Q: What does r²SCAN give for Ag1 Se3 (space group P4/mmm)?
A: The average DOS within approximately ±0.2 eV of the Fermi level is 0.370 states/eV per atom and the average band velocity magnitude at EF is 11.95 10⁵ m/s.

Q: What does PBEsol give for Al2 Co1 Mn1 (space group P4/mmm)?
A: The net spin moment is 0.4 Bohr magnetons per atom.

Task: estimate the MACE-MPA-0 (machine-learned potential) result for Br2 I1 K3 (space group P3̄m1).
Answer: minimum optical phonon frequency ω_min at the Γ point (imaginary modes negative) 41.48 cm⁻¹

Task: estimate the PET-OMat-S (machine-learned potential) result for ordered CdS₀.₅Se₀.₅ (space group P3m1) (fixed Hg₂SSe cell).
Answer: VRH shear modulus G 16.65 GPa, aggregate Young's modulus Y (VRH) 44.04 GPa, C11 64.45 GPa, C12 32.88 GPa, C13 26.14 GPa and C33 72.85 GPa

Task: estimate the rigid-ion Morse (force field) result for SnSi2O6 (space group C222).
Answer: volume 17 Å³ per atom

Q: What does PBE give for a freestanding sheet of S1 Se3 Sn1 Zr1 (remark: doubtful)?
A: The ionization potential (IP) is 5.9 eV.

Q: What does PET-MAD-S 1.6 (machine-learned potential) give for ordered Zr₀.₅Ti₀.₅TaSi (space group Amm2)?
A: The minimum optical phonon frequency ω_min at the Γ point (imaginary modes negative) is -104.9 cm⁻¹.

Task: estimate the LDA (VWN) result for Al1 Ta1 (space group P4/mmm) (remark: doubtful).
Answer: average DOS within approximately ±0.2 eV of the Fermi level 0.365 states/eV per atom

Q: What does rev-vdW-DF2 give for a freestanding sheet of boron nitride (remark: without LO-TO splitting)?
A: The maximum zone-center phonon frequency (no LO-TO splitting) is 1344 cm⁻¹.

Q: What does LDA give for Ga1 In2 O6 Sc1 (space group R3) (-1% strain applied along the [11̄00] axis)?
A: The average electron effective mass is 0.29 mₑ.

Q: What does PBE give for Cd1 K2 Se4 Si1 (space group I4̄) (+1% strain applied along the [110] axis) (remark: without LO-TO splitting)?
A: The maximum zone-center phonon frequency (no LO-TO splitting) is 394 cm⁻¹.

Q: What does HSE06@PBE give for AlAsO4 (space group I-4) (-3% uniaxial strain along [001], other dimensions held)?
A: The calculated band gap Eg is 6.4 eV.

Task: estimate the rVV10 result for Pd3 Zn2 (space group Cmcm) (fixed Ti₂Pd₃ cell).
Answer: average DOS within approximately ±0.4 eV of the Fermi level 0.407 states/eV per atom

Task: estimate the PBE result for Ni1 Se1 Sn1 (space group P2₁3).
Answer: heat of formation -0.3 eV/atom

Q: What does PBE+D3(BJ) give for ordered Cd₀.₅Zn₀.₅S (space group P3m1)?
A: The calculated band gap Eg is 1.3 eV.

Q: What does GW (G0W0@PBE) give for ordered W₀.₅Mo₀.₅Se₂ (space group P6̄m2) (remark: doubtful)?
A: The calculated band gap Eg is 1.2 eV.
As measured, W0.5Mo0.5Se2 (monolayer, P63/mmc) has an optical gap of 1.65 eV (monolayer, 12 K, photoluminescence).

Task: estimate the r²SCAN result for indium oxide (space group Fdd2).
Answer: theoretical density 7.502 g cm⁻³, mean nearest-neighbour (NN) spacing 2.118 Å, lattice parameter a 10.35 Å, b-axis lattice constant 14.99 Å, cell parameter along the c axis 3.168 Å and mean distance between the indium site and the 4 closest atoms 2.170 Å
Measurements on In2O3 (Ia-3) find a density of 7.2 g/cm³.

Task: estimate the optB88-vdW result for VCl2 (space group C2/m).
Answer: largest atomic spin magnetic moment 2.506 Bohr magnetons

Task: estimate the LDA result for CuPt-ordered GaAlAs2 (space group R3m).
Answer: calculated minimum direct band gap 0.467 eV

Task: estimate the PBEsol result for Ga1 N4 Sc2 Y1 (space group I4/mmm) (ε_biax = -3% in the (100) plane, all other strains zero).
Answer: ΔE vs. the undeformed cell 37.29 meV/atom and ⟨σ∥⟩ (tension positive) -18.20 GPa

Q: What does PBE give for fcc copper?
A: The theoretical density is 8.860 g cm⁻³, the mean nearest-neighbour (NN) spacing is 2.563 Å, the lattice parameter a is 3.625 Å and the mean distance between the copper site and the 12 closest atoms is 2.563 Å.
Experimentally, it has a density of 8.89 g/cm³ (fcc, 293 K) and a = 3.61 Å (cubic).

Task: estimate the PET-OMat-S (machine-learned potential) result for Ag2Cu3NiSn2 (space group Pm) (+1.5% biaxial strain in the (100) plane).
Answer: ΔE vs. the undeformed cell 1.832 meV/atom and ⟨σ∥⟩ (tension positive) 1.224 GPa

Task: estimate the r2SCAN+SOC result for Ag3 Mg1 (space group P6₃/mmc) (fixed MgCd₃ cell).
Answer: density of states at the Fermi level 0.251 states/eV per atom

Task: estimate the PET-OMAD-S (machine-learned potential) result for Bi2 Ge1 Te4 (space group I4̄m2).
Answer: heat of formation -0.1 eV/atom
As measured, Bi2 Ge1 Te4 (alloy, R-3m) has a formation enthalpy of -114 kJ/mol (quantitative DTA).